We ran PBE on the neutral Li_i defect in LiCa4GaAs4 (Cm) (30-atom cell) and found that its largest displacement magnitude among host-lattice atoms is 0.567 angstrom.

When Ti4Fe8Sn3C (Pm-3m) is calculated with PET-OMat-S (machine-learned potential), the bulk modulus K is 190 GPa.

We ran MACE-MPA-0 (machine-learned potential) on MnFe2Co2Ni7 (P2/m) and found that its aggregate shear-wave velocity V_S is 3.404 km s⁻¹ and its Debye temperature derived from elastic moduli is 503.8 K.

When a slab model of the (11-20) surface of ScAlN2 (about 8 Å thick ({110} on the underlying cubic axes), with Ga for the outermost Al) is calculated with PBEsol, the E_vac − E_VBM is 3.8 eV.

We ran PBEsol on a (0 1 0)-oriented surface of Hf2ZrWC4 (C2/m) (6.4 Å film) and found that its mean nearest-neighbour distance is 2.108 angstrom, its distance between the top and bottom atomic planes of the slab is 4.801 angstrom and its min. internuclear distance is 2.010 angstrom.

We ran rVV10 on a sheet of Ge2SbInS5 (P3m1) (2 layers) (remark: doubtful) and found that its EA is 4.8 eV.

When AgZn2 (P63/mmc) is calculated with r2SCAN+rVV10 (remark: doubtful: the k-mesh, or the interpolation on it, may be too coarse), the density of states within about 0.4 eV of the Fermi energy is 0.197 states/eV per atom.

We ran PBEsol on a (0 0 1)-oriented surface of TiGeO4 (P-421m) (5.9 Å film) and found that its mean nearest-neighbour distance is 1.791 angstrom, its distance between the top and bottom atomic planes of the slab is 5.311 angstrom and its min. internuclear distance is 1.775 angstrom.

We ran PBE on a (1 0 0)-oriented surface of HfZrSe4 (I-4m2) (5.3 Å film) and found that its E_vac − E_VBM is 5.7 eV.

We ran r²SCAN on Ru2Pt (Immm) and found that its mean atomic volume is 14 Å3/atom.

When Cd2As3I (C2/c) is calculated with PBEsol, the calculated width of the largest electronic gap close to E_F is 0.748 eV and the calculated electronic gap between occupied and empty levels is 0.748 eV.

When Ni is calculated with PBEsol, the density of states within about 0.4 eV of the Fermi energy is 1.523 states/eV per atom, the DOS spin polarization near E_F is -65.80 %, the highest spin moment of any atom is 0.635 Bohr magnetons, the unscreened plasma energy averaged over polarisation directions is 7.220 eV and the product of resistivity and electron mean free path, averaged over directions is 3.910 10⁻¹⁶ Ω m². Measurements on it find an ordered moment of 0.62 μB (for Ni, neutron scattering) and a plasma energy of 4.88 eV (Drude fit by eye to infrared optical constants). Measurements on Ni (Fm-3m) find a product of resistivity and mean free path of 18.3 10⁻¹⁶ Ω m² (film, 295 K, by Fuchs' model, Fuchs-Sondheimer fit of resistivity against thickness).